Calculated properties

## NaGa2(N3)N2 (Cmc21)
DFT (r2SCAN) results
D_calc: 3.97 g/cm³
decomposition energy ΔEd (compound minus competing phases): 60 meV/atom
E_coh per atom: 4.17 eV per atom

## tetragonal MgNb₂O₆ (P4₂/mnm)
hybrid DFT (HSE06) results
computed E_gap: 3.58 eV
measured: MgNb2O6 (Pbcn): optical gap 4.2 eV (single crystal, 15 K, optical absorption edge)

## Fe4CoAlSi4 (R3m), (10-17) surface
DFT (r2SCAN) results
surface energy per unit area: 1.98 J m⁻²

## rhombohedral Li₃GeSb₃Te₇ (R3)
Slack's formula on r2SCAN's elastic constants results
κL (Slack, 300 K): 2.0 W m⁻¹ K⁻¹

## tetragonal BaZnSnAs (I4/mmm)
r2SCAN+rVV10 results
bulk elastic modulus: 48 GPa

## tetragonal ZnGa₂SnN₄ (P-42m), temperature: 300
DFT (r2SCAN) results
lattice contribution to the thermal conductivity at 300 K, maximized over direction (Boltzmann equation, r2SCAN functional): 76.64 W m⁻¹ K⁻¹
mean κ_lat at 300 K with no phonon–isotope scattering (r2SCAN phonon BTE): 89.95 W m⁻¹ K⁻¹
proportion of heat-carrying phonon scattering due to four-phonon interactions in an r2SCAN BTE calculation at 300 K: 4.3 %
thermal-conductivity-weighted median phonon mean free path at 300 K from r2SCAN BTE calculations: 245.5 nm
r2SCAN-BTE κl ∥ a at 300 K: 76.64 W m⁻¹ K⁻¹
κ_lat,b (300 K, BTE, r2SCAN): 76.64 W m⁻¹ K⁻¹

## trigonal Ti₃Al₇C₂ (P-3m1)
DFT (r2SCAN) results
electron-phonon resistivity at 300 K: 14.0 micro-ohm cm

## AlZr4N3 (P63/mmc), no spin
DFT (r2SCAN) results
volume per atom: 14.2 Å³/atom